First-principles data

We ran r2SCAN+U on NiCoF6 (nickel cobalt fluoride) (P2/c) and found that its average volume per atom is 11.2 Å³ per atom.

When the (10-12) surface of ZrPtP (P63/mmc) is calculated with r2SCAN meta-GGA, the surface energy per unit area is 1.18 J/m².

We ran r2SCAN meta-GGA on NaLu2NbO6 (Pnnm) and found that its formation energy from the elements is -3.26 eV per atom.

When MnFeRhCl6 (manganese iron rhodium chloride) (Pnn2) is calculated with r2SCAN+rVV10, the formation energy from the elements is -1.13 eV per atom.

When TbSI (Pca21) is calculated with DFT (PBE) (remark: 4f moments left out), the net magnetic moment μ is 0.00 μ_B/atom.

When ZnS3 (zinc sulfide) (P-421m) is calculated with the learned potential PET-MAD, at its own relaxed structure and not DFT's, the volume after relaxation with a machine learning potential is 26.22 Å³ per atom, the formation energy from a machine learning potential at its own optimized geometries is -0.367 eV per atom and the ML-potential decomposition energy (negative if stable, all structures relaxed with the same potential) is 131 meV atom⁻¹.

When K2Ni3O4 (potassium nickel oxide) (Fddd) is calculated with r2SCAN+rVV10, the formation energy from the elements is -1.27 eV per atom.

When cristobalite-type phosphorus oxynitride (I212121) is calculated with r2SCAN meta-GGA, the calculated band gap Eg is 5.81 eV.

We ran r2SCAN meta-GGA on manganese mononitride (F-43m) and found that its average volume per atom is 11.0 Å³ per atom.

We ran HSE06 hybrid DFT on B6S (R-3m) and found that its calculated Eg (direct) is 2.96 eV.

When YMg2Cr3S8 (yttrium magnesium chromium sulfide) (R-3m) is calculated with r2SCAN meta-GGA, the formation energy from the elements is -1.43 eV per atom.

In experiments on MoAl3 (Cm), the volume is 15.11 Å³/atom (diffraction). When intermetallic MoAl3 (C2/m) is calculated with DFT (PBE), the average volume per atom is 15.3 Å³ per atom.

We ran HSE06 hybrid DFT on zircon-type ZrSiO4 and found that its calculated Eg (direct) is 6.79 eV.

When alpha-sodium metaaluminate (R-3m) is calculated with HSE06 hybrid DFT, the calculated band gap Eg is 6.90 eV.

When rubidium permanganate (Pnma) is calculated with r2SCAN meta-GGA, the net magnetic moment μ is 0.00 μ_B/atom.

We ran HSE06 hybrid DFT on Rb2GeTe5 (I4/mcm) and found that its calculated band gap Eg is 0.76 eV.

We ran HSE06 hybrid DFT on Sr5Cu2F12 (strontium copper fluoride) (C222) and found that its calculated Eg (direct) is 2.92 eV.

We ran r2SCAN+U+rVV10 on KNi2CrF8 (potassium nickel chromium fluoride) (C2/m) and found that its ρ is 3.40 g/cm3 and its energy above the convex hull of competing phases is 78 meV atom⁻¹.

We ran r2SCAN+U on Fe2Mo2O9 (iron molybdenum oxide) (R-3) and found that its formation energy from the elements is -1.75 eV per atom.

We ran PBE+U on Cr2TiNbO8 (Imm2) and found that its maximum magnetic moment on an individual atom is 2.33 Bohr magnetons, its spontaneous magnetization is 0.45 T and its energy by which FM order is favored over the best competing order is 7 meV per magnetic atom.

We ran r2SCAN+D4 on SbPO2F4 (P-1) and found that its formation energy from the elements is -2.46 eV per atom.

We ran r2SCAN meta-GGA on gallium tantalate (I41/a) and found that its average volume per atom is 10.0 Å³ per atom.

We ran r2SCANh on CaY2S4 (calcium yttrium sulfide) (Pnma) and found that its calculated band gap Eg is 2.51 eV.

When BeB2O4 (P21) is calculated with a learned potential, which relaxed it where DFT didn't, the volume after relaxation with a machine-learning potential only is 8.77 Å³ per atom, the formation energy from geometry optimization with a machine learning interatomic potential alone is -2.729 eV per atom and the ML-predicted energy above hull at the ML-relaxed geometry is 102 meV atom⁻¹.

When Rb2RhH5 (rubidium rhodium hydride) (Fmm2) is calculated with r2SCAN meta-GGA, the ρ is 2.86 g/cm3 and the cohesive energy of the solid is 2.57 eV per atom.

As measured, KGa3 (I-4m2) has a volume of 24.30 Å³/atom (diffraction). When intermetallic KGa3 (I-4m2) is calculated with DFT (PBE), the average volume per atom is 25.1 Å³ per atom.

When LiCoPdF6 (lithium cobalt palladium fluoride) (Cmmm) is calculated with r2SCAN meta-GGA, the ρ is 4.57 g/cm3, the energy above the convex hull of competing phases is 22 meV atom⁻¹ and the cohesive energy of the solid is 3.89 eV per atom.

When BiOsO4 (bismuth osmium oxide) (C2/c) is calculated with r2SCAN+rVV10, the net magnetic moment μ is 0.00 μ_B/atom.

When Na4Fe5O10 (sodium iron oxide) (P-1) is calculated with r2SCAN+U, the formation energy from the elements is -1.71 eV per atom.

We ran PBEsol+DMFT at 600 K on NaMn3O4 (sodium manganese oxide) (Pm-3m) (double counting: following, kelvin: 600) and found that its proportion of states on the magnetic ions at the poorer edge of the DMFT band gap, defined as 0 if the gap is absent or set by a broad band is 0.0 % and its DMFT lasting moment m averaged over the Mn sites is 4.6 Bohr magnetons.

We ran HSE06 hybrid DFT on EuClF (P4/nmm) and found that its HSE06 band gap is 3.12 eV.

We ran HSE06 hybrid DFT on magnesium sulphide (P63/mmc) and found that its calculated band gap Eg is 4.04 eV.